Calculated properties

At the DFT (PBEsol) level, fluorite-type strontium bromide (remark: without LO-TO splitting) shows a highest zone-center phonon of 113 cm⁻¹.
At the DFT (PBEsol) level, CsCl-type ZnAu (under 20 GPa) (remark: without LO-TO splitting) shows a highest zone-center phonon of 192 cm⁻¹.
At the DFT (PBEsol) level, cubic GaLi (Fd-3m) (remark: without LO-TO splitting) shows a highest zone-center phonon of 366 cm⁻¹.
According to DFT (PBEsol), rhombohedral GaInN2 (R-3m) (remark: without LO-TO splitting) has a highest zone-center phonon of 562 cm⁻¹.
At the r2SCAN meta-GGA level, hcp Ag (P63/mmc) (-0.5% biaxial strain in the (0001) plane) (remark: without LO-TO splitting) shows a highest zone-center phonon of 166 cm⁻¹.
At the PET-OMat-S (machine-learned potential) level, orthorhombic CuIrMoW (Pmm2) (remark: without LO-TO splitting) shows a highest zone-center phonon of 235 cm⁻¹.
At the DFT-LDA level, B2 AgMg (remark: without LO-TO splitting) shows a highest zone-center phonon of 217 cm⁻¹.
At the DFT-LDA level, zinc-blende ZnS (F-43m) (under biaxial strain of -1.2% in the (001) plane) (remark: without LO-TO splitting) shows a highest zone-center phonon of 303 cm⁻¹. Experiment gives unstrained ZnS (F-43m) a highest zone-centre phonon of 277 cm⁻¹ (Raman scattering at room temperature).
According to DFT (PBEsol), CuAl (P213) (remark: without LO-TO splitting) has a highest zone-center phonon of 339 cm⁻¹.
At the DFT (PBEsol) level, calcite calcium carbonate (remark: without LO-TO splitting) shows a highest zone-center phonon of 1432 cm⁻¹. In the lab, CaCO3 (calcite, R-3c) shows a highest zone-centre phonon of 1440 cm⁻¹ (powder, film, micro-Raman).
At the DFT (PBEsol) level, tetragonal GaYN2 (P-4m2) (remark: without LO-TO splitting) shows a highest zone-center phonon of 602 cm⁻¹.
At the SevenNet-l3i5 (machine-learned potential) level, Ga2AlNP2 (Imm2) (remark: without LO-TO splitting) shows a highest zone-center phonon of 461 cm⁻¹.
According to DFT-LDA, rock-salt TaC (Fm-3m) (+1.6% biaxial strain in the (001) plane, other dimensions held) (remark: without LO-TO splitting) has a highest zone-center phonon of 572 cm⁻¹.
At the DFT (PBEsol) level, orthorhombic MoNbN2 (Pmm2) (remark: without LO-TO splitting) shows a highest zone-center phonon of 604 cm⁻¹.
According to DFT (PBEsol), ZrWC2 (P-6m2) (remark: without LO-TO splitting) has a highest zone-center phonon of 746 cm⁻¹.
At the DFT (PBEsol) level, tetragonal AlPt2Ti (P4mm) (remark: without LO-TO splitting) shows a highest zone-center phonon of 313 cm⁻¹.
At the PBE+D3 level, AuGa2 (Fm-3m) (at 2.5 GPa) (remark: without LO-TO splitting) shows a highest zone-center phonon of 162 cm⁻¹.
At the DFT (PBEsol) level, layered LiCoO2 (R-3m) (+1.5% biaxial strain in the (0001) plane, other dimensions held) (remark: without LO-TO splitting) shows a highest zone-center phonon of 570 cm⁻¹. Experimentally, unstrained LiCoO2 (rhombohedral layered, R-3m) has a highest zone-centre phonon of 595 cm⁻¹ (Raman spectroscopy).
According to vdW-DF2, cubic AlMo3 (Pm-3m) (remark: without LO-TO splitting) has a highest zone-center phonon of 305 cm⁻¹.
At the DFT (PBEsol) level, RbBr (Fm-3m) (on the lattice of KBr) (remark: without LO-TO splitting) shows a highest zone-center phonon of 118 cm⁻¹. As measured, RbBr (Fm-3m) has a highest zone-centre phonon of 88 cm⁻¹ (film, far-infrared transmission).
According to DFT (PBE), trigonal InBP2 (P3m1) (remark: without LO-TO splitting) has a highest zone-center phonon of 690 cm⁻¹.
According to DFT (PBEsol), trigonal magnesium antimonide (P-3m1) (under biaxial strain of +1.5% in the (0001) plane) (remark: without LO-TO splitting) has a highest zone-center phonon of 239 cm⁻¹.
According to PET-OMAD-S (machine-learned potential), AlBP2 (R3m) (remark: without LO-TO splitting) has a highest zone-center phonon of 697 cm⁻¹.
According to DFT (PBEsol), A15 IrV3 (Pm-3n) (remark: without LO-TO splitting) has a highest zone-center phonon of 334 cm⁻¹.
At the PET-OMat-S (machine-learned potential) level, rhombohedral rubidium dichloroiodide (R-3m) (remark: without LO-TO splitting) shows a highest zone-center phonon of 246 cm⁻¹.
According to DFT (PBEsol), 2H-copper indium oxide (remark: without LO-TO splitting) has a highest zone-center phonon of 710 cm⁻¹. In experiments on CuInO2 (3-layer polytype, R-3m), the highest zone-centre phonon is 678 cm⁻¹ (powder, Raman).
At the PET-OMAD-S (machine-learned potential) level, fluorite-type strontium chloride (Fm-3m) (under 1 GPa) (remark: without LO-TO splitting) shows a highest zone-center phonon of 186 cm⁻¹.
According to DFT (PBEsol), Heusler InPd2Lu (remark: without LO-TO splitting) has a highest zone-center phonon of 141 cm⁻¹.
At the DFT (PBE) level, rhombohedral strontium disilicide (R-3m) (remark: without LO-TO splitting) shows a highest zone-center phonon of 392 cm⁻¹.
According to PET-OMAD-S (machine-learned potential), cubic W3Ta (Pm-3m) (remark: without LO-TO splitting) has a highest zone-center phonon of 208 cm⁻¹.
At the DFT (PBEsol) level, zinc-blende CdTe (F-43m) (+1.5% biaxial strain in the (001) plane) (remark: without LO-TO splitting) shows a highest zone-center phonon of 140 cm⁻¹. When unstrained CdTe (F-43m) is measured, the highest zone-centre phonon is 141 cm⁻¹ (Raman scattering).
At the revPBE level, SbCuS2 (P3m1) (remark: without LO-TO splitting) shows a highest zone-center phonon of 293 cm⁻¹. Experimentally, SbCuS2 (chalcostibite, Pnma) has a highest zone-centre phonon of 335 cm⁻¹ (film, Raman).